Simulation summary

LuIr2Al3 [P6/mmm]; DFT (r2SCAN); mean atomic volume 16.7 Å3/atom
Ge3 S2 Se2 Sn1 [R3m, #160], at 6 GPa; HSE12s; mean atomic volume 20.5 Å3/atom
Ti4SiC2Sb [P-6m2]; DFT (r2SCAN); mean atomic volume 13.9 Å3/atom
Li4Zn4As3P [Cm]; vdW-DF2; mean atomic volume 18.6 Å3/atom
MoCo4 [I4/m]; optPBE-vdW; mean atomic volume 11.6 Å3/atom
In4N2PAs [P-42m]; vdW-DF3-opt2; mean atomic volume 21.0 Å3/atom
Hf2 In1 Pd1 [P4/mmm, #123]; hybrid DFT (HSE06); mean atomic volume 19.8 Å3/atom
In1 Mg1 Zr2 [Fm-3m, #225]; DFT (r2SCAN); mean atomic volume 21.8 Å3/atom
KSnSb [R3m]; DFT (LDA); mean atomic volume 34.1 Å3/atom; vs observed: KSnSb (P63mc): volume 35.89 Å³/atom (diffraction)
Ag2 Ba1 S4 Sn1 [I222, #23]; hybrid DFT (HSE06); mean atomic volume 25.6 Å3/atom; vs observed: volume 24.78 Å³/atom (diffraction)
Al2 Ga1 N3 [P-3m1, #164], at 6 GPa; DFT-PBEsol; mean atomic volume 8.5 Å3/atom
Ag2 Au3 [C2/m, #12], at 4 GPa; MACE-MPA-0 (machine-learned potential); mean atomic volume 17.4 Å3/atom
I1 La1 O4 P2 [P4/mmm, #123]; DFT (r2SCAN); mean atomic volume 15.8 Å3/atom
O2 Te1 Zn3 [Cmc21, #36]; DFT-PBEsol; mean atomic volume 15.6 Å3/atom
orthorhombic bismuth metasilicate [Cmc21, #36]; optB88-vdW; mean atomic volume 14.4 Å3/atom
MgCd5ZnTe7 [R3m]; DFT (r2SCAN); mean atomic volume 34.1 Å3/atom
Nb2 Rh1 V1 [P4/mmm, #123]; AM05; mean atomic volume 15.4 Å3/atom
TiZrPtS6 [P3m1]; HSE06+D3(BJ); mean atomic volume 19.0 Å3/atom
Au1 Ir1 Mn1 Pt1 [Pmmm, #47]; DFT (r2SCAN); mean atomic volume 15.2 Å3/atom
MgCdZn2Se3S [Cm]; MACE-MPA-0+D3(BJ) (machine-learned potential); mean atomic volume 24.1 Å3/atom
Ir4 Sr1 Y1 [F-43m, #216]; DFT (r2SCAN); mean atomic volume 18.4 Å3/atom
Ba2 Ga1 Nb1 O6 [Fm-3m, #225]; DFT-PBEsol; mean atomic volume 12.9 Å3/atom
Ag2 Bi1 In1 [Pm, #6], at 8 GPa; hybrid DFT (HSE06); mean atomic volume 20.9 Å3/atom
As1 In2 P1 [P3m1, #156]; DFT (r2SCAN); mean atomic volume 27.1 Å3/atom
Mg4 O3 S5 [R3, #146]; DFT (r2SCAN); mean atomic volume 15.0 Å3/atom
Ga2 In1 Zr1 [I-4m2, #119]; DFT (r2SCAN); mean atomic volume 18.9 Å3/atom
Al1 Zn3 [C2/m, #12], -1% biaxial strain in the (010) plane; DFT-PBEsol (remark: doubtful: the k-mesh, or the interpolation on it, may be too coarse); mean atomic volume 14.7 Å3/atom
fluorite-type tin dioxide; LAK; mean atomic volume 11.0 Å3/atom; vs observed: SnO2 (P42/mnm): volume 11.92 Å³/atom (diffraction)
Ca1 Ge1 [Cmcm, #63]; MACE-MPA-0 (machine-learned potential); mean atomic volume 24.9 Å3/atom
C1 Ga1 Hf2 [R-3m, #166], -0.75% uniaxial strain along [11-20]; SevenNet-l3i5 (machine-learned potential); mean atomic volume 16.4 Å3/atom
VSi2 (vanadium disilicide) [Fddd, #70]; DFT (r2SCAN); mean atomic volume 12.5 Å3/atom; vs observed: VSi2 (P6422): volume 12.82 Å³/atom (diffraction)
Cu1 Nb1 Pt2 [Pmmm, #47]; DFT-PBEsol; mean atomic volume 14.6 Å3/atom